crystal	space group	case	method	remark	calculated band gap [eV]	lab value
PdTe2	P-3m1	-2.25% uniaxial strain along [0001], other dimensions held	AM05	-	0.00	unstrained PdTe2 (P-3m1): band gap = 0 eV (a metal, no gap)
ordered Sn₀.₅Ge₁.₅C	Cm	at 8 GPa	DFT (LDA)	-	0.00	-
enargite-type copper thiophosphate	-	-1% biaxial strain in the (010) plane	DFT-HSE06	-	2.30	-
CdInPd₃Si	R3m	-	DFT-PBEsol	-	0.00	-
ZnScGaSe₂STe	P1	-	MS1	-	1.97	-
Sc₄Ga₃N₇	Immm	-	DFT-r2SCAN	-	1.57	-
CaMg₂Sb₂	P-3m1	-	revPBE0	-	2.01	-
ZnHg₃Se₂Te₂	Cmm2	on the lattice of CdHg3Se2Te2	DFT-HSE06	-	0.24	-
B₄PAs₂Sb	R3m	+1% biaxial strain in the (11-20) plane, other dimensions held	DFT-HSE06	-	1.07	-
PtCd5	Cmmm	-	DFT-PBEsol	-	0.00	-
beta-tungsten monoboride	Cmcm	-1.2% uniaxial strain along [010]	DFT-HSE06	-	0.00	unstrained WB (Cmcm): band gap = 0 eV (a metal, no gap)
LaV2CoIr	Cmcm	-	DFT-PBEsol	-	0.00	-
CaGe₃S₄	Pm	-1.2% biaxial strain in the (010) plane	GW (G₀W₀@r²SCAN)	-	0.98	-
Cu2CdCl4	P-42m	-	PBEsol0	-	3.10	-
CdHe₂HfF₆	Fm-3m	-	DFT-HSE06	-	8.52	-
Pd5Ge	C2/m	on the lattice of Cu5Ge	DFT-PBEsol	-	0.00	-
Ag₃NbS₂TeSe	Cm	+2% biaxial strain in the (001) plane	vdW-DF3-opt1	-	1.18	-
27R-SiC	R3m	+0.8% biaxial strain in the (0001) plane	GFN1-xTB (tight binding)	-	2.36	unstrained SiC (hexagonal, c = 1.5117 nm, P63mc): band gap = 2.86 eV (300 K)
CsYIn₂I₄Br₂	P1	-	r²SCAN0	-	3.85	-
KYS2	R-3m	+2% biaxial strain in the (11-20) plane	DFT-PBEsol	-	2.14	KYS2 (R-3m): band gap = 4.01 eV (doped, band edge in photoluminescence excitation)
ordered Ga₀.₂₅Al₀.₇₅N	P-43m	+1.5% biaxial strain in the (001) plane, other dimensions held	RS-DDH	-	4.88	Ga0.25Al0.75N (alloy, wurtzite, P63mc): band gap = 5.25 eV (film, 300 K, deep-UV photoluminescence)
AgBiSnS4	Imma	-	DFT-PBEsol	doubtful: the gap is so narrow that the bands may be crossed or inverted	0.10	-
In3NPAs	P3m1	-	DFT-HSE06	-	0.00	-
MnRh2Al3	P4/mmm	+0.75% biaxial strain in the (001) plane	revTPSS	-	0.00	-
CsLiMnTe₂	I-4m2	-	DFT-r2SCAN	not the ground state	1.42	-
Ge₃C₅	P1	-	DFT (LDA)	-	0.00	-
Mo₂Ru₃Cu₂Rh	Amm2	-	DFT-HSE06	-	0.00	-
MgYCuP₂	P3m1	-	HSEsol	-	0.72	-
FeGa₂Te₄	P-42m	-	HSE12s	not the ground state	1.00	-
Ag2InGaTe4	I-4	-	GLLB-SC	-	0.74	AgGa0.5In0.5Te2 (alloy, I-42d): band gap = 1.12 eV (film, 295 K, optical absorption edge)
TaRuNiCu	Pmmm	-0.8% biaxial strain in the (001) plane	LAK	-	0.00	-
aluminum nitride (AlN)	F-43m	+4.5% uniaxial strain along [001]	evGW@r²SCAN	-	5.36	unstrained AlN (zincblende, F-43m): band gap = 5.34 eV